B-V₂O₅, Ni-on-vanadium substitution, 1 out of 8 | HSE06 | calculated largest eigenvalue gap in the neighborhood of the Fermi level: 2.000 eV | calculated ε(lowest unoccupied) − ε(highest occupied): 2.000 eV | net spin magnetization integrated over the cell: 1 μB | max. atomic spin moment ms: 0.866 μB; vs experiment: undoped V2O5 (Pmmn): band gap = 2.3 eV
YC3O6H3 in R3m | GW (G0W0@HSE06) | calculated largest eigenvalue gap in the neighborhood of the Fermi level: 7.746 eV | calculated ε(lowest unoccupied) − ε(highest occupied): 7.746 eV
Cd4Zn2S5Te in P1, N substituting for S (site 5 of 5), 1 in 10 | HSE06 (remark: doubtful) | calculated largest eigenvalue gap in the neighborhood of the Fermi level: 1.025 eV
monoclinic CaGaAlS₄ in C2/c, Zn-on-Ga substitution, 1 out of 6 | PBEsol (remark: doubtful: the moment doesn't fit the electron count, so bands are partly filled on this k-mesh) | calculated largest eigenvalue gap in the neighborhood of the Fermi level: 1.575 eV | calculated ε(lowest unoccupied) − ε(highest occupied): 0.000 eV
rhombohedral Tl₃TaS₃Se in R3m, neutral vacancy on the S sublattice, supercell size: 32 atoms | BEEF-vdW | calculated largest eigenvalue gap in the neighborhood of the Fermi level: 1.154 eV | calculated ε(lowest unoccupied) − ε(highest occupied): 0.610 eV
alpha-AgGaO₂ in R3̄m | r2SCAN | calculated largest eigenvalue gap in the neighborhood of the Fermi level: 1.095 eV | calculated ε(lowest unoccupied) − ε(highest occupied): 1.095 eV; vs experiment: band gap = 2.5 eV (3-layer polytype, powder, diffuse reflectance)
monoclinic Cd₄ZnS₅ in Cm | AM05 | calculated largest eigenvalue gap in the neighborhood of the Fermi level: 1.149 eV | calculated ε(lowest unoccupied) − ε(highest occupied): 1.149 eV
ullmannite-type IrSbSe, Ge-on-Sb substitution, 1 out of 8 | HSE06 | calculated largest eigenvalue gap in the neighborhood of the Fermi level: 1.826 eV | calculated ε(lowest unoccupied) − ε(highest occupied): 0.000 eV